compound	space group	system	measured	theory	remark	result
RaSnF6	R-3	-	-	PET-MAD-S 1.6 (machine-learned potential)	-	modulus of rigidity (Hill average) 20.89 GPa; aggregate Young's modulus Y (VRH) 53.96 GPa; single-crystal elastic constant C11 81.71 GPa; single-crystal elastic constant C12 24.27 GPa; single-crystal elastic constant C13 18.27 GPa; single-crystal elastic constant C33 104.7 GPa
Sr6Ag3AlSn2	C2	-	-	r²SCAN	-	theoretical density 4.636 g/cm3; average distance from each atom to its closest neighbor 3.089 Å; lattice constant a 10.79 Å; b-axis length 12.32 Å; lattice parameter c 6.581 Å; conventional unit-cell parameter β 114.3 deg
SnCdAsSb	R3m, rhombohedral	uniaxially strained by +4.5% along [0001], zero transverse strain	-	PET-OMat-S (machine-learned potential)	without LO-TO splitting	ω_max(Γ) 199 cm^-1
Ba2AgSi	R3m	-	-	PET-OMAD-S (machine-learned potential)	without LO-TO splitting	ω_max(Γ) 238 cm^-1
SrBaS2O6	R-3, rhombohedral	-	-	r²SCAN	doubtful: two programs disagree under PBEsol	directionally averaged hole effective mass (harmonic mean) 4.457 m₀
hafnium zirconium sulfide (Hf3ZrS8)	P2/m, monoclinic	-	-	r²SCAN	doubtful: two programs disagree under PBEsol	atomic volume 22.3 Å³/atom
VPt3	Pm-3m	+1% uniaxial strain along [111]	unstrained VPt3 (phase not stated): ordered moment 1 μB (for V, 1.7 K, atomically ordered)	LAK	-	average DOS within approximately ±0.2 eV of the Fermi level 0.823 states/eV per atom; spin polarization near the Fermi level 42.83 %; largest local magnetic moment (spin contribution) 1.744 μ_B; strain energy Es 1.299 meV per atom; uniaxial stress (tension positive) 2.860 GPa
zinc blende gallium(III) arsenide	F-43m, cubic	uniaxial strain ∥ [111]: +1.2%	-	PET-OMat-S+D3(BJ) (machine-learned potential)	-	lowest zone-centre optic mode frequency (negative when imaginary) 258.9 cm^-1
intermetallic Cu5In	P-6m2, hexagonal	-	-	PBEsol	-	formation energy from the elements 0.22 eV atom⁻¹
C15 Cr2Zr	Fd-3m, cubic	-	volume 15.65 Å³/atom (diffraction)	r²SCAN	-	atomic volume 15.0 Å³/atom
perovskite barium tin oxide	-	-	band gap 3.1 eV (perovskite)	PBEsol+D3	-	calculated Eg 0.62 eV
vanadium titanium carbide (V3TiC4)	Cmmm, orthorhombic	-	-	HSE06	-	atomic volume 9.0 Å³/atom
gallium aluminum phosphide (Ga3AlP4)	Pmm2, orthorhombic	-	-	LDA	-	calculated minimum direct band gap 1.496 eV
intermetallic Pt5Pb3	Cmmm, orthorhombic	using the Rh5Pb3 cell parameters	-	PBEsol	without LO-TO splitting	ω_max(Γ) 176 cm^-1
CsCl-type ZrRh	-	-	-	SOGGA11	-	average DOS within approximately ±0.2 eV of the Fermi level 0.961 states/eV per atom; Fermi velocity averaged over the Fermi surface 5.373 10⁵ m/s
zirconium(IV) selenide	Pbca, orthorhombic	-	-	PET-OMat-S (machine-learned potential)	-	atomic volume 23.3 Å³/atom
tin silicide (SnSi5)	I-4m2, tetragonal	-	-	LDA	-	calculated minimum direct band gap 0.234 eV
YNiHgGe2	I-4m2	+2.25% biaxial strain in the (001) plane, other dimensions held	-	PBEsol+DMFT	-	maximum dynamically screened moment of a d shell in the paramagnetic state 0.042 μ_B; maximum instantaneous local moment of a d shell 0.952 μ_B; mass enhancement m*/m 1.177
Al2Ga3AsSb4	Imm2, orthorhombic	uniaxial strain ∥ [010]: +1.5%	-	r2SCAN-L	-	strain energy Es 2.363 meV per atom; uniaxial stress (tension positive) 1.272 GPa
cesium potassium iridium hydride (Cs2KIrH6)	Fm-3m, cubic	-	-	PBEsol	-	νH 0.281; longitudinal wave velocity of the polycrystalline aggregate 2.902 km/s; transverse elastic wave velocity in the polycrystal 1.603 km/s; Debye temperature derived from elastic moduli 208.0 K
intermetallic K2MgCdBi2	P-4m2, tetragonal	-	-	r²SCAN	-	effective mass of electrons 0.06 m₀
Be2CdPbSe4	I-4	-	-	WC	-	calculated Eg 0.72 eV
hexagonal cesium magnesium trichloride	P63/mmc, hexagonal	-	-	PBEsol	-	lowest zone-centre optic mode frequency (negative when imaginary) 33.40 cm^-1; directionally averaged lattice thermal conductivity κL at 300 K 1.301 W/m·K; 300 K lattice thermal conductivity (LTC) transverse to the c axis 0.377 W/m·K; phonon thermal conductivity along the c-axis at 300 K 3.150 W/m·K; Tr(κL)/3 at 300 K with zero isotopic mass variance 1.343 W/m·K
chromium palladium platinum nitride (Cr6PdPtN2)	Fm-3m, cubic	-	-	HSE06	-	average DOS within approximately ±0.2 eV of the Fermi level 0.526 states/eV per atom
IrSF	P3m1, trigonal	-	-	optPBE-vdW	-	calculated minimum direct band gap 1.918 eV
ZrSHCl	R3m	-1.2% uniaxial strain along [1-100]	-	DD-r2SCANH	-	calculated minimum direct band gap 3.430 eV
NaLiCdSnS3Se	P1	-	-	HSE06	-	theoretical density 3.530 g/cm3; average distance from each atom to its closest neighbor 2.483 Å; lattice constant a 5.768 Å; b-axis length 5.800 Å; lattice parameter c 7.315 Å; Li–neighbour distance averaged over the 4 closest atoms 2.495 Å
BeCdSSe	Pmc21	-	-	r2SCAN+D3(BJ)	without LO-TO splitting	ω_max(Γ) 579 cm^-1
Ba2IrO3	Immm	-	-	r²SCAN	-	lattice constant a 3.885 Å; b-axis length 4.021 Å; lattice parameter c 13.41 Å; theoretical density 8.164 g/cm3; average distance from each atom to its closest neighbor 2.228 Å
intermetallic TiRh4Pt	F-43m, cubic	-	-	r²SCAN	-	theoretical density 12.10 g/cm3; average distance from each atom to its closest neighbor 2.649 Å; lattice constant a 7.110 Å; average of the 6 shortest interatomic distances from the Rh site 2.514 Å
AlGa2B2Sb5	Cm, monoclinic	-	-	LDA	doubtful: it includes the strain energy of another functional's geometry	formation energy from the elements 0.19 eV atom⁻¹
YZrCu2In2	P-6m2	-	-	r²SCAN	-	average DOS within approximately ±0.2 eV of the Fermi level 0.774 states/eV per atom